{"compound": "GeBi2Sb2Te7", "space_group": "No. 156", "system": "-1.5% biaxial strain in the (0001) plane", "method": "rev-vdW-DF2", "average electron effective mass [m0]": 0.11}
{"compound": "TaTiSi2", "space_group": "No. 65", "system": "-3% biaxial strain in the (001) plane, other dimensions held", "method": "PBE", "density of states within about 0.2 eV of the Fermi energy [states/eV per atom]": 0.524, "energy relative to the unstrained structure [meV/atom]": 30.45, "mean in-plane stress (negative in compression) [GPa]": -10.80}
{"compound": "TiSiO4", "space_group": "P2", "system": "-1.2% uniaxial strain along [010]", "method": "rigid-ion Morse (force field)", "volume per atom [Å³ per atom]": 16.2}
{"compound": "PdNi3Si4", "space_group": "No. 26", "method": "r2SCAN", "volume per atom [Å³ per atom]": 12.6}
{"compound": "PdNi3SiGe3", "space_group": "Pm", "method": "SevenNet-0 (machine-learned potential)", "G_Hill [GPa]": 29.83, "isotropic Young's modulus in the Voigt–Reuss–Hill (VRH) scheme [GPa]": 83.52}
{"compound": "CdIn", "space_group": "P-6m2", "method": "CHGNet 0.3.0 (machine-learned potential)", "volume per atom [Å³ per atom]": 25.3}
{"compound": "B3NPAs", "space_group": "No. 8", "system": "at 2.5 GPa", "method": "PBEsol", "volume per atom [Å³ per atom]": 10.2}
{"compound": "PbSnS2", "space_group": "No. 26", "method": "rev-vdW-DF2", "volume per atom [Å³ per atom]": 25.4}
{"compound": "KNaO", "space_group": "F-43m", "system": "at 15 GPa", "method": "r2SCAN", "computed smallest direct gap [eV]": 3.762}
{"compound": "RuPI", "space_group": "No. 187", "method": "optB88-vdW", "volume per atom [Å³ per atom]": 22.6}
{"compound": "Nb3Ru2Al7", "space_group": "Fmmm", "method": "r²SCAN+rVV10", "density of states within about 0.4 eV of the Fermi energy [states/eV per atom]": 0.643}
{"compound": "Mn2P", "space_group": "No. 189", "system": "spins ferromagnetic", "method": "PBE", "total magnetic moment per atom [μB per atom]": 1.15}
{"compound": "SnCdSeTe", "space_group": "No. 123", "method": "PBE", "frequency of the lowest Γ-point optical mode (negative values denote imaginary frequencies) [cm^-1]": -51.95}
{"compound": "Bi2FeAlO6", "space_group": "No. 146", "method": "PBE", "remark": "doubtful", "directionally averaged hole effective mass (harmonic mean) [m0]": 4.934}
{"compound": "2H-SiC", "system": "+0.75% biaxial strain in the (0001) plane", "method": "rSCAN", "volume per atom [Å³ per atom]": 10.5, "measured": "unstrained SiC (P63mc): volume = 10.34 Å³/atom (diffraction)"}
{"compound": "LuBiAl2O6", "space_group": "No. 123", "method": "PBEsol", "remark": "doubtful", "directionally averaged hole effective mass (harmonic mean) [m0]": 1.051}